Simulation summary

When Pt3Zn2Ni (C2/m) is calculated with DFT-PBE, the formation energy is -0.40 eV per atom.
When PtCoO2 (R-3m) is calculated with r2SCAN+rVV10 (remark: doubtful: it includes the strain energy of another functional's geometry), the formation energy is -1.14 eV per atom.
When In3SbP2 (I-4m2) is calculated with PBE+D3(BJ), the formation energy is -0.08 eV per atom.
When FePt (R-3m) is calculated with DFT-PBEsol, the formation energy is -0.11 eV per atom. In the lab, FePt (P4/mmm) shows a formation enthalpy of -46 kJ/mol, or -0.2384 eV/atom (high-temperature direct synthesis calorimetry).
When HfTiGeSi3 (C2) is calculated with DFT-PBEsol, the formation energy is -0.58 eV per atom.
We ran DFT-PBE on HfTiS4 (Pc) and found that its formation energy is -1.29 eV per atom.
We ran DFT-PBEsol on In4AlP5 (R3m) and found that its formation energy is -0.26 eV per atom.
When SnGe3Si8 (P1) is calculated with DFT-r2SCAN (remark: doubtful: it includes the strain energy of another functional's geometry), the formation energy is 0.04 eV per atom.
We ran PBE+D3(BJ) on a sheet of NbSSe (P63mc) (1 layer) and found that its formation energy is -0.89 eV per atom.
When a 2D form of FeNbSe4 (Cm) (layer count 1) is calculated with PBE+D3(BJ), the formation energy is -0.47 eV per atom.
When moncheite (PtTe2) is calculated with PBE+D3(BJ)-ATM, the formation energy is -0.40 eV per atom. In the lab, it shows a formation enthalpy of -81 kJ/mol (powder, 298.15 K, calorimetry).
We ran DFT-PBE on CoNiGeSi (Pmc21) and found that its formation energy is -0.39 eV per atom.
When L10 CoPt is calculated with DFT-PBE, the formation energy is -0.09 eV per atom.
When Ca2Ir2S5O (Amm2) is calculated with DFT-PBE, the formation energy is -1.02 eV per atom.
We ran DFT-r2SCAN on In4AlP2As3 (Cm) and found that its formation energy is -0.43 eV per atom.
We ran DFT-PBEsol on CoNiRuSi6 (Imm2) and found that its formation energy is -0.48 eV per atom.
When BaSr2Zr2SnO9 (Cmmm) is calculated with PW91 (remark: doubtful: it includes the strain energy of another functional's geometry), the formation energy is -3.02 eV per atom.
We ran MACE-MPA-0 (machine-learned potential) on Ti2TaAl3 (Pmmm) and found that its formation energy is -0.36 eV per atom.
When InGaAsSb (R3m) is calculated with PET-MAD-S 1.6+D3(BJ) (machine-learned potential), the formation energy is -0.30 eV per atom.
We ran AM05 on RbAgF3 (I4/mcm) (remark: doubtful: it includes the strain energy of another functional's geometry) and found that its formation energy is -1.82 eV per atom.
We ran LAK on Rb2PtI6 (Fm-3m) and found that its formation energy is -1.12 eV per atom.
We ran DFT (LDA) on Al4Ga2NP2As3 (Cm) and found that its formation energy is -0.46 eV per atom.
When CoNiSi2 (Pmm2) is calculated with DFT (LDA) (remark: doubtful: it includes the strain energy of another functional's geometry), the formation energy is -0.56 eV per atom.
When CoCuAl2 (Pmn21) is calculated with DFT-PBEsol, the formation energy is -0.34 eV per atom.
When a 2D form of WSSe (P-3m1) (layer count 1) is calculated with PBE+D3(BJ), the formation energy is -0.65 eV per atom.
When rock-salt TaC (Fm-3m) is calculated with r2SCAN+D3(BJ), the formation energy is -0.75 eV per atom. In the lab, TaC (Fm-3m) shows a formation enthalpy of -143.09 kJ/mol (298 K).
We ran WC on double perovskite LiBa2ReO6 (remark: doubtful: it includes the strain energy of another functional's geometry) and found that its formation energy is -2.44 eV per atom.
We ran MACE-MPA-0 (machine-learned potential) on FeCoNi2B2 (Fmm2) and found that its formation energy is -0.26 eV per atom.
When YScAl2O6 (R3) is calculated with DFT (LDA), the formation energy is -3.55 eV per atom.
When HgZrS3 (R-3c) is calculated with DFT (LDA), the formation energy is -1.05 eV per atom.
When HfZrSi2O8 (I-4m2) is calculated with MACE-MPA-0+D3(BJ) (machine-learned potential), the formation energy is -3.39 eV per atom.
We ran DFT-PBE on wulfenite (PbMoO4) and found that its formation energy is -1.82 eV per atom. Measurements on it find a formation enthalpy of -1051.9 kJ/mol (wulfenite, 298.15 K).